According to PBEsol, Cr4In (I4/m) has a second-order elastic constant C33 of 373.7 GPa, a second-order elastic constant C44 of 88.80 GPa, a Poisson's ratio from the Hill-averaged bulk and shear moduli of 0.329, a longitudinal sound velocity vl (polycrystalline) of 6.229 km s⁻¹, a speed of sound (shear waves, polycrystal) of 3.144 km s⁻¹ and an elastic-constant Debye temperature TD of 448.5 K.
At the PBEsol level, Mg3CuAg2 (P4/mmm) shows a c-axis resistivity scaling figure of merit (ρ0λ) of 9.771 10⁻¹⁶ Ω m².
According to mBEEF, SrCa2As2 (strontium calcium arsenide) (P-3m1, no. 164) has an electron effective mass m* of 0.77 m₀.
At the r2SCAN level, YZrAs (yttrium zirconium arsenide) (I4/mmm, no. 139) shows a unit-cell edge length a of 4.076 Å, a c lattice constant of 15.97 Å, a crystal density of 6.384 g/cc, an average distance from each atom to its closest neighbor of 2.930 Å and a mean Zr–neighbor distance (8 nearest neighbors) of 2.909 Å.
At the optB88-vdW level, Au3ZnGa2 (P4/mmm) (on the lattice of Ir3ZnGa2) shows a calculated VBM–CBM gap of 0.00 eV.
At the optB88-vdW level, the Sc-Pd-Ag compound ScPdAg (Cmcm, no. 63) (applied [010]–[100] shear of +4.5%) shows an average DOS within approximately ±0.2 eV of the Fermi level of 0.499 states/eV per atom.
According to r2SCAN, Li3Lu2ScS6 (lithium lutetium scandium sulfide) (P-31m, no. 162) has a crystal density of 4.397 g/cc, an average distance from each atom to its closest neighbor of 2.642 Å, a unit-cell edge length a of 6.466 Å, a c lattice constant of 6.341 Å and a mean bond length between the S site and its 6 nearest neighbours of 2.676 Å.
According to r2SCAN, the Hf-Nb-In compound Hf2NbIn (P4/mmm, no. 123) has a calculated VBM–CBM gap of 0.00 eV.
According to MACE-MPA-0 (machine-learned potential), In2Sb (indium antimonide) (P63/mmc, no. 194) (at the lattice parameters of In2Bi) (remark: without LO-TO splitting) has a highest Γ-point phonon frequency of 87 cm⁻¹.
According to HSE06, tetragonal rutile vanadium(IV) oxide (at 4.5 GPa) has a lowest zone-center optical phonon frequency (negative if imaginary) of -187.3 cm⁻¹.
At the PBEsol level, Gd3ZrO (P-4m2) shows an average DOS within approximately ±0.4 eV of the Fermi level of 1.063 states/eV per atom and a maximum atom-resolved spin moment of 6.941 μB.
At the HSEsol level, CaCu2SiS4 (I-42m, no. 121) (remark: without LO-TO splitting) shows a highest Γ-point phonon frequency of 536 cm⁻¹.
According to LDA, TiWGeSi3 (C2, no. 5) has an average DOS within approximately ±0.2 eV of the Fermi level of 0.358 states/eV per atom.
In the lab, Pt3Ga (P4/mbm) shows a volume of 14.76 Å³/atom (diffraction). According to PET-OMat-S (machine-learned potential), Pt3Ga (R-3m) has a volume per atom of 15.3 Å^3/atom.
At the HSE06 level, CaTiF6 (calcium fluorotitanate) (C2/m, no. 12) shows a calculated minimum vertical band gap of 7.133 eV.
According to r2SCAN, Na3Ca3P2Sb (P-62m, no. 189) (at the lattice parameters of Na3Sr3P2Sb) has an average distance from each atom to its closest neighbor of 3.076 Å and a mean bond length between the Ca site and its 7 nearest neighbours of 3.323 Å.
According to HISS, MgRh2NiC (magnesium rhodium nickel carbide) (P4/mmm, no. 123) ((110) in-plane biaxial strain of -2.4%, no out-of-plane cell relaxation) (remark: without LO-TO splitting) has a highest Γ-point phonon frequency of 579 cm⁻¹.
According to PET-MAD-S 1.6 (machine-learned potential), SrCaNI (P63mc, no. 186) has a Hill-averaged shear modulus GH of 31.45 GPa, a Young's modulus (Voigt–Reuss–Hill average) of 77.72 GPa, a second-order elastic constant C11 of 97.26 GPa, a second-order elastic constant C12 of 34.50 GPa, a second-order elastic constant C13 of 20.81 GPa and a second-order elastic constant C33 of 95.50 GPa.
According to PBEsol, BaSrLuBiO6 (F-43m, no. 216) has a formation energy per atom of -2.46 eV/atom.
According to r2SCAN, WAsO4 (Amm2, no. 38) (remark: doubtful: two programs disagree under PBEsol) has a volume per atom of 15.7 Å^3/atom.
At the PBEsol level, CsNa2LaCl6 (cesium sodium lanthanum chloride) (R3, no. 146) shows a static relative permittivity of 6.5.
According to PBEsol, Cu2CrInO4 (copper chromium indium oxide) (C2/m, no. 12) (remark: not the ground state) has a mean bond length between the In site and its 6 nearest neighbours of 2.144 Å.
According to r²SCAN+D3(BJ)-ATM, Be2SeTe (P-4m2) has a volume per atom of 19.6 Å^3/atom.
According to PET-OMat-S (machine-learned potential), YIr2Zn (R3m) has a second-order elastic constant C44 of 35.28 GPa, a Poisson's ratio from the Hill-averaged bulk and shear moduli of 0.337, a longitudinal sound velocity vl (polycrystalline) of 3.910 km s⁻¹, a speed of sound (shear waves, polycrystal) of 1.939 km s⁻¹ and an elastic-constant Debye temperature TD of 242.1 K.